rhombohedral GaSb (R-3m), at 2 GPa; HSE06 hybrid DFT; calculated minimum direct band gap: 1.072 eV; vs experiment: GaSb (cubic, F-43m) at ambient pressure: band gap = 0.72 eV (300 K)
orthorhombic tridymite (SiO2) (C222_1); DFT (PBE); calculated minimum direct band gap: 6.304 eV; vs experiment: SiO2 (P42/mnm): optical gap = 8.75 eV (single crystal, 290 K, optical absorption threshold)
rhombohedral NiPt (R-3m), biaxial ε_∥ = +2%, (0001) plane; DFT (PBE); unit-cell edge length a: 2.768 Å; lattice parameter c: 12.57 Å; ρ: 15.16 g/cm^3; average nearest-neighbor distance ⟨d_NN⟩: 2.634 Å; d_min(Ni–first shell): 2.634 Å; distance from nickel to the furthest atom in its first coordination sphere: 2.768 Å
rhombohedral In2TeS (R-3m), at 1.5 GPa; DFT (PBEsol); D(E) averaged from about 0.2 eV below to about 0.2 eV above E_F: 0.497 states/eV per atom; avg. Fermi velocity v_F: 7.180 10⁵ m/s